DFT results

zirconium germanate (ZrGeO4) (I4_1/amd) | r²SCAN, Reuss's bound at 300 K | Reuss bulk modulus at 300 K by r2SCAN 204.1 GPa [observed: ZrGeO4 (I41/a): bulk modulus 238 GPa]
MnIr2Se4 (Fd-3m) | r²SCAN, Reuss's bound at 300 K | Reuss bulk modulus at 300 K by r2SCAN 92.0 GPa
thorium nitride fluoride (ThNF) (R-3m) | r²SCAN, Reuss's bound at 300 K | Reuss bulk modulus at 300 K by r2SCAN 138.0 GPa
beta-iron monoboride (Pnma) | r²SCAN, Reuss's bound at 300 K | Reuss bulk modulus at 300 K by r2SCAN 225.3 GPa [observed: bulk modulus 248 GPa (powder, X-ray diffraction in a diamond anvil cell to 24 GPa)]
aluminum tantalate (AlTaO4) (I4_1md) | r²SCAN, Reuss's bound at 300 K | Reuss bulk modulus at 300 K by r2SCAN 227.9 GPa
terbium metaborate (TbB3O6) (C2/c) | r²SCAN, Reuss's bound at 300 K | Reuss bulk modulus at 300 K by r2SCAN 111.1 GPa
YTa3N6 (P2_1/m) | r²SCAN, Reuss's bound at 300 K | Reuss bulk modulus at 300 K by r2SCAN 244.1 GPa
LiBiSe2 (Fd-3m) | r²SCAN+rVV10, Reuss's bound at 300 K | Reuss bulk modulus at 300 K by r2SCAN 38.1 GPa
MnFeNi2B4 (Pmm2) | r²SCAN, Reuss's bound at 300 K | Reuss bulk modulus at 300 K by r2SCAN 238.8 GPa
hafnia (HfO2) (Pbcn) | r²SCAN, Reuss's bound at 300 K | Reuss bulk modulus at 300 K by r2SCAN 188.7 GPa [observed: HfO2 (PbCl2 type, Pnma): bulk modulus 340 GPa]
NaLi11P4 (Pm-3m) | r²SCAN+rVV10, Reuss's bound at 300 K | Reuss bulk modulus at 300 K by r2SCAN 39.5 GPa
Os11IrSi12 (P3) | r²SCAN, Reuss's bound at 300 K | Reuss bulk modulus at 300 K by r2SCAN 206.1 GPa